Calculated properties

NiTi₃ (Pm-3n) by HSE => enthalpy of formation -0.12 eV/atom
WY₆O₁₂ (R-3), uniaxially strained by -1.2% along [0001] by r²SCAN (remark: without LO-TO splitting) => highest phonon wavenumber at q = 0 (without LO–TO splitting) 806 1/cm
Au₂SrSiSSe₃ (P1) by r²SCAN => electron effective mass m* 0.29 m_0
BaBeSbH (P3m1), on the lattice of SrBeSbH by r²SCAN (remark: without LO-TO splitting) => highest phonon wavenumber at q = 0 (without LO–TO splitting) 1575 1/cm
InAuNiPd (Pmmm), -2% (001) biaxial strain by rev-vdW-DF2 => volume 15.4 Å³ per atom
BaCaN4 (C2), -3% biaxial strain in the (001) plane, other dimensions held by GGA-PBEsol (remark: without LO-TO splitting) => highest phonon wavenumber at q = 0 (without LO–TO splitting) 1612 1/cm
Mg2Zn4Sb3As (Cm) by HSE => computed VBM–CBM gap 0.00 eV
SrMgNF (R3m) by MS0 => volume 18.3 Å³ per atom
silver aluminum oxide (AgAlO₂) (Pna2₁), uniaxially strained by +3% along [001] by GGA-PBEsol => E_strained − E_unstrained 4.521 meV/atom, σ_uniaxial (tensile > 0) 3.990 GPa
Al₃GaN₃P (Cm), (010) in-plane biaxial strain of +3%, no out-of-plane cell relaxation by r²SCAN => mean nearest-neighbour (NN) spacing 1.990 Å, minimum distance from P to its nearest neighbors 2.240 Å, longest P bond length in the first coordination shell 2.295 Å
CrFeCoSn (F-43m) by PET-OMat-S (machine-learned potential) => polycrystalline P-wave velocity 4.699 km s⁻¹, aggregate shear-wave velocity VS 2.090 km s⁻¹, elastic Debye temperature θD 291.2 K
InAlSSe₂ (Cc) by r²SCAN => theoretical density 4.144 g/cm^3, mean nearest-neighbour (NN) spacing 2.327 Å, unit-cell parameter a 6.916 Å, b lattice parameter 11.85 Å, unit-cell edge length c 6.902 Å, conventional unit-cell parameter β 110.0 °
Pd₂Au₃ (Immm) by HSE => enthalpy of formation -0.14 eV/atom
SbAs₃S₂Se₄ (Cm) by HSE06+D3(BJ) (remark: doubtful: the cell and its end members may not have kept one structure) => mixing energy relative to Sb₂SSe₂ and As₂SSe₂ in the R-3m structure 9.584 meV/atom
ordered In₀.₂Ga₀.₄Al₀.₄Sb (Imm2) by r²SCAN (remark: without LO-TO splitting) => highest phonon wavenumber at q = 0 (without LO–TO splitting) 314 1/cm
manganese trifluoride (MnF₃) (Pm-3m) by r2SCAN+rVV10 => volume 13.9 Å³ per atom; vs lab value: MnF3 (C2/c): volume = 12.55 Å³/atom (diffraction)